When Sr2TiRuO6 (P4/mmm) is calculated with GGA-PBE, the atomic volume is 12.3 Å3/atom.
When ideal beta-cristobalite GeO2 (Fd-3m) is calculated with MACE-MPA-0 (machine-learned potential), the atomic volume is 21.4 Å3/atom. Experimentally, GeO2 (P42/mnm) has a volume of 9.22 Å³/atom (diffraction).
We ran SevenNet-0 (machine-learned potential) on SnPbGeSi (Pmm2) (3/3 SL) and found that its atomic volume is 30.7 Å3/atom.
When Ta3Ti (Cmmm) is calculated with LDA, the atomic volume is 16.8 Å3/atom.
We ran r²SCAN on AlB2N3 (P3m1) and found that its atomic volume is 7.4 Å3/atom.
When BaLaAl2Si2 (P6mm) (1/1 SL) is calculated with PET-OMAD-S (machine-learned potential), the atomic volume is 24.9 Å3/atom.
When Ag2MnCoO4 (P-3m1) (1 + 1 superlattice) is calculated with GGA-PBEsol, the atomic volume is 10.9 Å3/atom.
We ran WC on ordered LiBr0.5Cl0.5 (R-3m) (1/1 SL) and found that its atomic volume is 18.1 Å3/atom.
We ran PET-MAD-S 1.6 (machine-learned potential) on Hf3ZrSi2N2 (Pm) and found that its atomic volume is 14.9 Å3/atom.
When TaMoN2 (P-6m2) is calculated with r²SCAN, the atomic volume is 10.5 Å3/atom.
When Ti2AgLi (P4mm) is calculated with MACE-MPA-0 (machine-learned potential), the atomic volume is 17.2 Å3/atom.
When ordered Al0.5Ga0.5PO4 (C2) (2/2 SL) is calculated with MACE-MPA-0 (machine-learned potential), the atomic volume is 15.8 Å3/atom.
When Sr2TaSnO6 (P4/mmm) is calculated with MACE-MPA-0 (machine-learned potential), the atomic volume is 13.9 Å3/atom.
We ran r²SCAN on AuCu2 (P-3m1) and found that its atomic volume is 13.9 Å3/atom.
We ran PET-MAD-S 1.6 (machine-learned potential) on Ti2SiPb (Pmmm) (remark: doubtful: the cell's symmetry or starting geometry may have kept it from a lower structure) and found that its atomic volume is 17.9 Å3/atom.
We ran SevenNet-0 (machine-learned potential) on SnSb (P6/mmm) (3/3 SL) and found that its atomic volume is 28.9 Å3/atom. Experiment gives SnSb (Fm-3m) a volume of 28.79 Å³/atom (diffraction).
We ran GFN1-xTB (tight binding) on In3Ga3P5As (Cm) (2/2 SL) and found that its atomic volume is 24.3 Å3/atom.
When Au (I4/mmm) is calculated with MACE-MPA-0 (machine-learned potential), the atomic volume is 18.2 Å3/atom. Experiment gives Au (Fm-3m) a volume of 16.88 Å³/atom (293 K, diffraction).
We ran EAM (force field) on alpha-Ti (P63/mmc) and found that its atomic volume is 17.7 Å3/atom. In experiments on Ti (P63/mmc), the volume is 17.66 Å³/atom (diffraction).
When MoW3 (R-3m) is calculated with GGA-PBE, the atomic volume is 16.1 Å3/atom.
We ran MACE-MPA-0 (machine-learned potential) on Ga2CO (R3m) and found that its atomic volume is 12.6 Å3/atom.
We ran Stillinger-Weber (force field) on ordered Zn0.5Hg0.5S (P3m1) and found that its atomic volume is 22.3 Å3/atom.
When TlPbI3 (Cmcm) is calculated with GGA-PBEsol, the atomic volume is 39.7 Å3/atom. In experiments on TlPbI3 (Cmcm), the volume is 40.81 Å³/atom (diffraction).
When ordered Hf0.5Zr0.5PdSn (P-4m2) (1/1 SL) is calculated with GGA-PBEsol, the atomic volume is 20.8 Å3/atom.